Calculations on H2Ca2O3 (space group P-3m1, No. 164) (uniaxially strained by +0.8% along [11-20]) with r2SCAN+rVV10 yield an onset of strong absorption (10 per μm) of 5.595 eV, a reflectance at 589 nm of 7.153 %, a refractive index at 589 nm of 1.730, an extinction coefficient at 589 nm of 0.000, a refractive index at 193 nm of 1.905 and an extinction coefficient at 193 nm of 0.439.
With HSE06+D3, we obtain for C5H5FIN (space group P21/m, No. 11) (at 1.5 gigapascals) a lattice constant a of 6.620 Å, a lattice constant b of 5.965 Å, a lattice constant c of 8.275 Å, a density of 2.341 g/cm³, a mean distance to the nearest neighbour of 1.207 Å and a shortest distance from C to its first shell of neighbours of 1.077 Å.
With r2SCAN, we obtain for YAu2GaAl (space group P4/nmm, No. 129) (+1.6% biaxial strain in (001), no Poisson relaxation) a density of states within about 0.2 eV of the Fermi level of 0.441 states/eV per atom and a mean in-plane stress, positive in tension of 3.416 GPa.
Calculations on LaTlInAsSe4 (space group P2/m, No. 10) with PET-MAD-S 1.6 (machine-learned potential) yield a formation energy of -0.86 eV per atom.
Calculations on ordered Ga0.5Al0.5As (space group Cm, No. 8) with LDA yield a mean electron effective mass of 0.07 electron masses.
With MACE-MPA-0 (machine-learned potential), we obtain for CaFeCoSiGe (space group P4mm, No. 99) a lowest optical phonon at the zone centre (negative if imaginary) of 51.48 cm⁻¹.
Calculations on UAsSe (space group P4/nmm) with mBEEF yield a density of states within about 0.2 eV of the Fermi level of 0.801 states/eV per atom, a spin polarisation near the Fermi level of 84.04 % and a largest spin moment on one atom of 2.540 μB. In the lab, it shows an ordered moment of 1.5 μB (ZrSiS type, for U).
With r2SCAN, we obtain for LuMn2Ge2 (space group I4/mmm, No. 139) a lattice constant a of 4.022 Å, a lattice constant c of 10.89 Å, a density of 8.108 g/cm³ and a mean distance to the nearest neighbour of 2.600 Å. Experiment gives it a = 3.939, c = 10.809 Å (300 K).
With PET-OMat-S (machine-learned potential), we obtain for Zr2ScRh3 (space group Immm, No. 71) a shear modulus (Hill average) of 48.64 GPa, a Young's modulus (Hill average) of 131.8 GPa, a Poisson's ratio (Hill average) of 0.355, a longitudinal speed of sound in a polycrystal of 5.101 km/s, a transverse speed of sound in a polycrystal of 2.421 km/s and an elastic Debye temperature of 310.1 K.
Calculations on Ti2Ir2Co2ZnAl (space group P-4m2, No. 115) with PBEsol (remark: without LO-TO splitting) yield a highest zone-center phonon frequency of 366 cm⁻¹.
With LAK, we obtain for La6SnPb2 (space group Amm2, No. 38) (remark: doubtful: it includes the strain energy of another functional's geometry) a formation energy of -0.56 eV per atom.
With GAM, we obtain for Sr2Cu2ZnO2Se2 (space group I4/mmm, No. 139) a volume of 18.4 Å³ per atom.
Calculations on Mg2ZrPbO6 (space group R3, No. 146) ((0001) biaxial strain, ε = +2%) with HSE06 yield a volume of 12.0 Å³ per atom.
Calculations on TiAlTa2O8 (space group I-4) with HSE06 yield a net magnetic moment of 0.08 μB per atom.
With r2SCAN, we obtain for Ta3NbW2Pt2 (space group Pmm2) a calculated band gap of 0.00 eV.
With SCAN, we obtain for CaN6 (space group Fddd, No. 70) ((100) biaxial strain, ε = -2.4%) (remark: doubtful) a hole mass (harmonic mean over directions) of 3.808 m_e.
With PBEsol, we obtain for GeSc2S2Te2 (space group Imm2, No. 44) (uniaxially strained by +0.75% along [010]) a volume of 24.1 Å³ per atom.
Calculations on Mn3Co4Pt (space group P-4m2, No. 115) (applied [100]–[001] shear of +1.5%) with PBEsol (remark: doubtful) yield a mean distance to the nearest neighbour of 2.448 Å, a shortest distance from Pt to its first shell of neighbours of 2.528 Å and a longest distance from Pt to its first shell of neighbours of 2.626 Å.
Calculations on Sn3Nb2SSe9 (space group P3m1) with r2SCAN+rVV10 yield a density of 5.854 g/cm³, a mean distance to the nearest neighbour of 2.651 Å, a lattice constant a of 3.690 Å, a lattice constant c of 30.90 Å and a mean distance from the Nb site to its 6 nearest neighbours of 2.641 Å.
With r2SCAN, we obtain for MoCo4Al5 (space group P4/mmm, No. 123) a calculated band gap of 0.00 eV.
Calculations on LiAlPb2O6 (space group P-31m, No. 162) with MACE-MPA-0 (machine-learned potential) yield a formation energy of -1.50 eV per atom.
Calculations on Cd2Mg6S5Te3 (space group P3m1) (-0.5% biaxial strain in the (0001) plane) with SevenNet-0 (machine-learned potential) yield a volume of 27.5 Å³ per atom.
With rVV10, we obtain for C6H2B2Cl2O4 (space group P-1, No. 2) (at 2 gigapascals) a calculated band gap of 3.05 eV.
Calculations on YZr2Rh4Zn (space group R-3m, No. 166) with rSCAN yield a density of states within about 0.2 eV of the Fermi level of 0.660 states/eV per atom.
With PET-OMat-S (machine-learned potential), we obtain for RuCoNi2Al4 (space group Amm2, No. 38) a formation energy of -0.66 eV per atom.
Calculations on MnCoFe6Pt2Ni6 (space group Cm, No. 8) with PBEsol yield a net magnetic moment of 1.55 μB per atom.
With SCAN+rVV10, we obtain for Ti3Pt2NiSi3 (space group Cm, No. 8) (remark: doubtful: it includes the strain energy of another functional's geometry) an energy relative to the Imm2 order of 1.844 meV/atom.
Calculations on HgI (space group I4/mmm) with HSE06+D3 yield a calculated smallest direct gap of 2.758 eV.
Calculations on Cu2Zn3Ga3 (space group R32, No. 155) (in the unit cell of Ag2Zn3Ga3) with r2SCAN yield a density of states within about 0.2 eV of the Fermi level of 0.215 states/eV per atom.
Calculations on CaCuAuSn2 (space group P1, No. 1) with SevenNet-0 (machine-learned potential) yield a volume of 23.4 Å³ per atom.
Calculations on HfRe2S3Se2Te (space group Cm, No. 8) ((001) biaxial strain, ε = -2.4%) with rev-vdW-DF2 yield a volume of 19.8 Å³ per atom.
Calculations on Ni2Cu2Sn3 (space group Amm2, No. 38) with r2SCAN yield a volume of 16.9 Å³ per atom.